Calculated properties

Li4CrNbW2O12 [P1] was studied in r2SCAN+U, where its crystal density equals 6.01 g/cm^3 and its energy relative to competing phases equals 27 meV atom⁻¹.
Within r2SCAN meta-GGA, TbTiVN4 [Pnma] is found to have a crystal density of 5.80 g/cm^3 and an energy relative to competing phases of 13 meV atom⁻¹.
β-NbO(PO4) [Pnma] was studied in r2SCAN meta-GGA, where its enthalpy of formation equals -2.7 eV per atom.
Within the RPA on the volume (on PBEsol's orbitals), NaBaAlWO6 [P42/mmc] is found to have a RPA equilibrium volume of 11.69 Å^3/atom.
Cu3MnGa2Rh2O9 [P-6m2] was studied in r2SCAN+U, where its stabilization energy of the most stable spin configuration found, collinear or not, relative to the trial's own configuration equals 15.7 meV per magnetic atom, its stabilisation energy of non-collinear magnetic order at fixed crystal structure equals 25.1 meV per magnetic atom, its relative spin angle θ for the closest neighbors that are not collinear equals 120 °, its E(lowest collinear) − E(noncollinear) equals 15.7 meV per magnetic atom, its energy gain of noncoplanar order over the lowest coplanar or collinear state equals 0.0 meV per magnetic atom and its magnetisation with non-collinear order allowed equals 0.00 T.
Within r2SCAN+rVV10, RhAs4 [P1] is found to have a crystal density of 6.66 g/cm^3, an energy relative to competing phases of 57 meV atom⁻¹, an atomization energy per atom of 3.95 eV per atom and a total density of states (TDOS) at E_F of 0.02 per eV per atom.
Si2BAs [P-4] was studied in r2SCAN meta-GGA, where its total magnetic moment per atom equals 0.0 μB per atom.
Within r2SCAN+U, Ni2InAlO5 [C2] is found to have an enthalpy of formation of -2.0 eV per atom.
Within r2SCAN+rVV10, Bi2ZrO5 [P-1] is found to have a calculated energy band gap of 2.6 eV.
Within HSE06 hybrid DFT, chalcopyrite MgSiAs2 [I-42d] is found to have a calculated energy band gap of 1.8 eV. Experiment gives MgSiAs2 (I-42d) a band gap of 1.83 eV.
stannite Cu2HgSiTe4 was studied in r2SCANh, where its atomic volume equals 28 Å^3/atom.
LaCdBiO [P4/nmm] was studied in G0W0@HSE06 with spin-orbit coupling, where its E_inv (G0W0, negative for inverted bands) equals 0.72 eV, its G0W0 class margin equals 0.72 eV and its lasting inversion energy from one-shot GW equals 0.72 eV.
Within DFT (PBEsol), Ba3NiPd5 [Imm2] is found to have a total magnetic moment per atom of 0.0 μB per atom.
Within r2SCAN+rVV10, BiGaO2(CO3) [P21/c] is found to have a crystal density of 6.10 g/cm^3, an energy relative to competing phases of 50 meV atom⁻¹ and an atomization energy per atom of 5.08 eV per atom.
Within r2SCAN meta-GGA, BaSrAlNbO6 [F-43m] is found to have an atomic volume of 12 Å^3/atom.
Within r2SCAN meta-GGA, W5N6 [P63/mcm] is found to have a crystal density of 14.36 g/cm^3, an atomization energy per atom of 6.58 eV per atom and a total density of states (TDOS) at E_F of 0.024 per eV per atom.